DFT results

Compound; Symmetry; Case; Theory; Remark; Result; lab value
BiK2SbTe4; C2/m; -; PET-MAD-S 1.6 (machine-learned potential); -; formation enthalpy -0.69 eV/atom; -
CSi7; P-43m; -; MACE-MPA-0 (machine-learned potential); -; "VRH shear modulus G 39.16 GPa; Young's modulus (Voigt–Reuss–Hill average) 101.2 GPa; c11 112.8 GPa; c12 65.64 GPa; c44 55.04 GPa"; -
TiSiC2; P3m1; +1% biaxial strain in the (0001) plane; PBEsol; -; theoretical band gap 1.14 eV; -
ordered Sn0.125Si0.375Ge0.5; Amm2; (010) biaxial strain, ε = +2.4%; PBE; -; "longest Sn bond length in the first coordination shell 2.632 Å; perpendicular strain ε⊥ along the (010) normal -1.086 %"; -
TaNbN2; Pm; -2% biaxial strain in the (001) plane; PBE; -; "DOS near EF (about ±0.4 eV) 0.098 states/eV per atom; strain energy per atom 21.22 meV per atom; direction-averaged in-plane stress σip (positive for tension) -15.98 GPa"; -
ordered Sn0.5Ge0.5; F-43m; -; MACE-MPA-0 (machine-learned potential); -; "Vickers hardness (empirical model) 2.892 GPa; longitudinal wave speed cL in a polycrystal 3.732 km/s; polycrystalline transverse sound velocity 1.853 km/s; elastic Debye temperature θD 202.7 K"; -
HfZrIn; Ima2; -; LDA; -; DOS near EF (about ±0.2 eV) 0.897 states/eV per atom; -
Al5P3N2; R3m; -; PET-MAD-S 1.6 (machine-learned potential); -; average volume per atom 16.1 Å3/atom; -
HfBa2S4; I4/mmm; -; HSEsol; -; theoretical Eg^dir 1.731 eV; -
La3Si2; P4/mbm; (001) biaxial strain, ε = -0.8%; r²SCAN; -; "unit-cell edge length a 7.873 Å; lattice parameter c 4.508 Å; crystal density 5.620 g/cc; nearest-neighbor distance averaged over all atoms 2.896 Å; shortest Si–X distance (X in the first shell) 2.415 Å; longest Si bond length in the first coordination shell 2.415 Å"; unstrained La3Si2 (P4/mbm): a = 7.87, c = 4.5 Å, density = 5.633 g/cm³ (X-ray)
Cs4As3Cl3; Cm; +1% biaxial strain in the (001) plane; PBE+D3; -; theoretical band gap 0.34 eV; -
ordered GeS0.5Se0.5; R-3m; P = 0.5 GPa; GW (G₀W₀@PBE); doubtful: the gap is so narrow that the bands may be crossed or inverted; theoretical band gap 0.03 eV; GeS0.5Se0.5 (alloy, Pnma) at ambient pressure: band gap = 1.38 eV (polarised absorption and photoreflectance)
ScSn3Ge4; Pm-3m; -; LDA; -; average volume per atom 22.6 Å3/atom; -
hcp Ag; P63/mmc; +0.5% uniaxial strain along [0001]; PBE; -; average volume per atom 17.9 Å3/atom; unstrained Ag (P63/mmc): volume = 17.81 Å³/atom (diffraction)
Ti2NbZrO8; C222; -; SevenNet-l3i5 (machine-learned potential); -; average volume per atom 13.1 Å3/atom; -
TaWS2Se2; P3m1; +1.5% uniaxial strain along [11-20]; PBE+D3(BJ); -; average volume per atom 19.5 Å3/atom; -